| crystal | symmetry | case | theory | remark | result | lab value |
|---|---|---|---|---|---|---|
| GaAlNP | R3m | - | DFT (PBEsol) | - | volume 15.1 Å³ per atom | - |
| NaMn2InSe4 | I-42m | - | DFT (PBE) | - | net spin moment 0.00 Bohr magnetons per atom | - |
| zinc sulfate | Pnma | uniaxial [010] strain of -0.8% | AM05 | doubtful: the cell may not be fully relaxed | computed Eg 4.24 eV | - |
| 4H-Ag | P63/mmc | - | r2SCAN meta-GGA | - | lowest optical-branch frequency at the BZ center (negative for an imaginary mode) 49.99 cm⁻¹ | - |
| Sr2OCl2 | Cmmm | - | DFT (PBE) | doubtful | harmonic average of the effective mass of holes over crystal directions 2.155 m_0 | - |
| NaMnAs | P4/nmm | -2.4% (110) biaxial strain | DFT (PBE) | doubtful: the gap is so narrow that the bands may be inverted | conduction-band effective mass 1.61 m_0 | - |
| zirconium carbide | P6_3/mmc | - | PET-OMat-S (machine-learned potential) | without LO-TO splitting | maximum zone-center phonon frequency (no LO-TO splitting) 595 cm⁻¹ | - |
| Mn3SnN | R-3m | - | LAK | - | DOS near EF (about ±0.4 eV) 0.370 states/eV per atom; maximum local spin moment 3.412 Bohr magnetons | Mn3SnN (Pm-3m): ordered moment 2.5 μB (powder, for Mn, 250 K, neutron diffraction) |
| 4H-silicon carbide | - | uniaxial [0001] strain of +1% | DFT (PBEsol) | - | total (electronic + ionic) dielectric constant 10.6 | unstrained SiC (4H, P63mc): static permittivity 10.1 |
| CaGa2Al2 | Imm2 | - | DFT (PBE) | - | formation energy from the elements -0.29 eV per atom | - |
| ScBSe3 | I-4m2 | - | PET-MAD-S 1.6 (machine-learned potential) | - | G_VRH 43.16 GPa; Young's modulus (Voigt–Reuss–Hill average) 109.5 GPa; C11 151.9 GPa; C12 70.55 GPa; C13 30.12 GPa; C33 148.1 GPa | - |
| Cd3B2Pb3C2 | P-6m2 | - | SCAN | - | DOS near EF (about ±0.2 eV) 0.386 states/eV per atom | - |